According to PET-OMat, by classical dynamics at 300 K, CeIrSi (Pnma) (temperature: 1200) has a linear thermal expansion at 300 K in dynamics under a universal potential of 11.9 10⁻⁶/K.
At the r²SCAN level, AcGeO2N (P21) shows a density of 7.15 g/cm³, an energy above competing phases of 70 meV/atom and a cohesive energy of 5.69 eV/atom.
At the r2SCAN+U level, Mn3V3O10 (P-1) (remark: the magnetic order is undecided) shows a largest atomic moment of 4.10 μB, a magnetisation of 0.00 T and a lead of parallel spins over the best other order of -0.9 meV per magnetic atom.
At the r²SCAN level, V3RuP4 (Cmce) shows a magnetic moment of 0.00 μB per atom.
According to GGA-PBE, vacancy-ordered double perovskite Cs2GeCl6 (Fm-3m) has a magnetic moment of 0.00 μB per atom.
At the r²SCAN level, CsNa2H3 (Immm) shows a density of 2.57 g/cm³, an energy above competing phases of 6 meV/atom and a cohesive energy of 1.91 eV/atom.
At the r²SCAN level, BaSi2S5 (P-421c) shows a calculated least direct gap of 3.67 eV.
At the r2SCAN+U level, LaNiO3 (R-3c) shows a largest atomic moment of 1.19 μB, a magnetisation of 0.20 T, a size of the spin polarisation at Fermi level of 100 % and a lead of parallel spins over the best other order of 36 meV per magnetic atom.
According to r2SCAN+rVV10, MgZr2Br6 (P-3m1) has a formation energy of -1.56 eV per atom.
At the r2SCAN+rVV10 level, Rb2BaCrI6 (P-1) shows a calculated least direct gap of 0.93 eV.
Experiment gives LiF (Fm-3m) a bulk modulus of 69.8 GPa (rocksalt, low-temperature limit). At the GGA-PBE level, rock-salt LiF shows a bulk modulus of 67 GPa.
In experiments on YNbO4 (C2/c), the band gap is 4.4 eV (transmittance). According to HSE, fergusonite YNbO4 has a calculated band gap of 5.28 eV.